DFT results

We ran HSE06 on mercury(II) telluride (HgTe) [#136] (+1% biaxial strain in the (001) plane) and found that its volume is 37.9 A^3/atom. As measured, unstrained HgTe (F-43m) has a volume of 34.01 Å³/atom (diffraction).